DFT results

hcp Cd [P63/mmc], -3% biaxial strain in the (0001) plane
functional: PET-OMAD-S (machine-learned potential)
lowest zone-centre optic mode frequency (negative when imaginary): 41.51 cm⁻¹

BNT [P4mm, No. 99], (001) in-plane biaxial strain of +0.5%
functional: LDA
mean atomic volume: 12 Å³/atom

Hf$_{5}$Zr$_{2}$C$_{7}$ [I4/mmm, No. 139], (001) in-plane biaxial strain of -3%
functional: PBEsol
lattice strain perpendicular to the (001) planes: 1.237 %

ScGe$_{2}$SbS$_{5}$, nanosheet, biaxial in-plane strain ε = +1.5%
functional: SCAN
hole eff. mass (directional harmonic avg.): 0.701 m_0

CuInI$_{4}$ [R$\bar{3}$m, No. 166]
functional: PBE+D3(BJ)
cell length a: 4.086 Å
c: 78.58 Å
ρ: 6.015 g cm⁻³
avg. NN distance r$_{NN}$: 2.932 Å

BaSrSnTiO6 [Pmm2]
functional: LDA
Debye temperature from elastic constants: 557.0 K

Cs$_{3}$KAg$_{2}$Sb$_{2}$ [Pm, No. 6]
functional: PBE
ρ: 4.446 g cm⁻³
avg. NN distance r$_{NN}$: 3.290 Å
cell length a: 6.933 Å
cell length b: 6.798 Å
c: 7.428 Å
angle β between the conventional lattice vectors a and c: 106.9 °

Zr$_{2}$N$_{2}$O [P2$_{1}$/m, No. 11], (001) in-plane biaxial strain of -3%
functional: PBE
remark: without LO-TO splitting
highest-frequency Γ mode without LO–TO splitting: 664 cm⁻¹

InGa$_{2}$As$_{3}$ [Imm2, No. 44], under an applied pressure of 2 GPa
functional: PBEsol
mean atomic volume: 24 Å³/atom

beta-trigermanium tetranitride, +3% axial strain along [0001] at fixed cross-section
functional: SevenNet-l3i5+D3(BJ) (machine-learned potential)
E$_{strain}$: 12.22 meV per atom
uniaxial stress (+ tensile, − compressive): 10.12 GPa

MnCo$_{6}$Pt [P4/mmm, No. 123]
functional: r2SCAN
remark: doubtful
density of states N(E) averaged over approximately E$_{F}$ ± 0.2 eV: 0.990 states/eV per atom
degree of spin polarisation around E$_{F}$: -46.19 %
maximum local spin moment: 3.573 Bohr magnetons

Y2ScAlN4 [P2/m]
functional: RPBE
theoretical electronic band gap: 0.4 eV

Ca$_{2}$PbSnO$_{6}$ [Pmm2, No. 25]
functional: WC
remark: doubtful: it includes the strain energy of another functional's geometry
E$_{form}$: -1.9 eV atom⁻¹

palladous oxide [P6$_{3}$mc, No. 186]
functional: MACE-MPA-0 (machine-learned potential)
E$_{form}$: -0.1 eV atom⁻¹
observed: PdO (P42/mmc): formation enthalpy = -115.5 kJ/mol (298.15 K)

Rb$_{2}$PdC$_{2}$ [P$\bar{3}$m1, No. 164]
functional: PET-OMAD-S (machine-learned potential)
bulk modulus: 34 GPa

YGa$_{2}$ [P6/mmm, No. 191], uniaxially strained by -1.5% along [0001]
functional: PBEsol
mean atomic volume: 20 Å³/atom
observed: unstrained YGa2 (P6/mmm): volume = 21.05 Å³/atom (diffraction)

ordered Hf$_{0.5}$Zr$_{0.5}$Se$_{2}$ [P2$_{1}$/m, No. 11], uniaxially strained by -2% along [100]
functional: PBE
hole eff. mass (directional harmonic avg.): 0.293 m_0
E$_{strain}$: 2.266 meV per atom
uniaxial stress (+ tensile, − compressive): -1.481 GPa

lithium bismuthate [R$\bar{3}$c, No. 167]
functional: PBE
theoretical electronic band gap: 0.7 eV
observed: LiBiO3 (Pccn): optical gap = 1.8 eV (diffuse reflectance)

SnGeSb$_{4}$Te$_{8}$ [C2/m, No. 12], (100) in-plane biaxial strain of -1.6%
functional: PBE
cell length a: 26.95 Å
cell length b: 4.241 Å
c: 7.538 Å
ρ: 6.582 g cm⁻³
avg. NN distance r$_{NN}$: 2.978 Å
shortest Te–X distance (X in the first shell): 2.957 Å

Pb$_{2}$LaNbO$_{6}$ [Pmm2, No. 25]
functional: WC
remark: doubtful: it includes the strain energy of another functional's geometry
E$_{form}$: -2.3 eV atom⁻¹

ordered InP$_{0.5}$As$_{0.5}$ [P$\bar{4}$m2, No. 115], (110) in-plane biaxial strain of +1.6%
functional: PET-MAD-S 1.6+D3(BJ) (machine-learned potential)
E$_{strain}$: 2.943 meV per atom
avg. in-plane stress (+ = tension): 1.113 GPa

ordered Sc$_{0.25}$Al$_{0.75}$N [Cm, No. 8], under biaxial strain of +2% in the (100) plane, other dimensions fixed
functional: r2SCAN
conduction-band effective mass: 0.32 m_0

Sn4GeSi3 [Pm], -2% uniaxial strain along [010]
functional: PBE
cell length a: 7.515 Å
cell length b: 4.203 Å
c: 7.562 Å
ρ: 4.668 g cm⁻³
avg. NN distance r$_{NN}$: 2.561 Å
shortest Si–X distance (X in the first shell): 2.441 Å

HfTaMoC3 [P-3m1], at 5 GPa
functional: r2SCAN
volume strain ε$_{V}$: -1.561 %